DFT (LDA) run on 2H-molybdenum ditelluride finished: computed largest spacing between adjacent energy levels near the Fermi level = 0.740 eV, computed E_gap (HOMO-LUMO) = 0.740 eV; vs observed: band gap = 1.0 eV (2H)
HSE06@PBE run on cubic diamond (carbon), (110) surface, H-terminated 3.8 Å slab finished: computed Eg = 3.6 eV; vs observed: bulk C (diamond, Fd-3m): band gap = 5.33 eV
DFT (r2SCAN) run on (111) delta-titanium hydride surface (space group Fm-3m), d_slab = 12.8 Å finished: γ_surf = 1.4 J/m^2
DFT-PBE run on KCaCO3F, slab cut parallel to the (11-20) plane, ~8 Å thick, outermost O replaced by S finished: VBM depth below vacuum = 5.2 eV
DFT-PBE run on (001) InScO3 surface (space group C2/m), d_slab = 13.3 Å finished: γ_surf = 0.7 J/m^2
DFT (r2SCAN) run on MgAlB4 (space group Immm), neutral Mg vacancy, 24-atom cell finished: avg. 1NN radial relaxation around the defect (+ outward, − inward) = -0.022 Å, maximum host-atom displacement = 0.080 Å
DFT-PBE run on GeSi3C3Sn (space group P3m1), (11-20) surface, 6.8 Å film finished: mean distance to the closest neighbouring atom = 1.951 Å, distance between the top and bottom atomic planes of the slab = 6.908 Å, minimum nearest-neighbour distance = 1.799 Å
BLYP run on (11-20) B4N2AsP surface (space group R3m), d_slab = 5.9 Å finished: VBM depth below vacuum = 4.7 eV
PBE+D3 run on Al2O3 (space group Pbcn), neutral Li interstitial, 40-atom cell, O-rich (remark: doubtful: it includes the strain energy of another functional's geometry) finished: formation enthalpy = 5.0 eV
DFT-PBEsol run on Ge2SSe, neutral Ge vacancy (V_Ge) (next to 2 S and 1 Se) in a sheet, cell size N_atoms = 32 finished: work function Φ = 4.8 eV
DFT-PBE run on (010) Ni2AlAs surface (space group Pmc2_1), d_slab = 5.7 Å finished: γ_surf = 0.8 J/m^2
DFT-PBE run on Re (space group P63/mmc), (0001) surface, 11.2 Å film finished: γ_surf = 2.7 J/m^2
DFT-PBE run on (010) Al3As2Sb surface (space group Imm2), d_slab = 6.3 Å finished: mean distance to the closest neighbouring atom = 2.511 Å, distance between the top and bottom atomic planes of the slab = 4.627 Å, minimum nearest-neighbour distance = 2.475 Å
PET-MAD-S 1.6 (machine-learned potential) run on Ti2CN (space group R-3m) finished: cell volume per atom = 10 Å³/atom
DFT (LDA) run on (010) PdNiSi2 surface (space group Pmn2_1), d_slab = 10.7 Å finished: electronic density of states near the Fermi level (within about 0.2 eV) = 0.339 states/eV per atom
EAM (force field) run on Ta2W3 (space group Fmmm) finished: cell volume per atom = 17 Å³/atom
WC run on AsSbBr3I3, isolated sheet (remark: doubtful) finished: EA = 4.2 eV
DFT (LDA) run on InP (indium phosphide), (110) surface, d_slab = 8.3 Å finished: computed lowest direct band-gap energy E_dir = 1.280 eV; vs observed: bulk InP (F-43m): band gap = 1.34 eV (298 K)
RPBE run on TiRu2IrO8 (space group P2/m) finished: electronic density of states near the Fermi level (within about 0.4 eV) = 0.596 states/eV per atom
DFT (r2SCAN) run on (100) GeSc2S4 surface (space group I-4m2), d_slab = 7.8 Å finished: EA = 3.9 eV
DFT-PBE run on In2ScGaZn2O8 (space group Pm) (remark: doubtful) finished: direction-averaged hole mass mh (harmonic mean) = 2.035 m₀
DFT-PBEsol run on Sc4AlN5 (space group R-3m), neutral Li interstitial, 40-atom cell finished: computed E_gap (HOMO-LUMO) = 0.000 eV
HSEsol run on InAl2P3 (space group P3m1), (11-20) surface, 7.9 Å film finished: computed lowest direct band-gap energy E_dir = 2.247 eV
DFT-PBEsol run on (010) TiAl2 surface (space group Cmmm), d_slab = 12.2 Å finished: electronic density of states near the Fermi level (within about 0.2 eV) = 0.485 states/eV per atom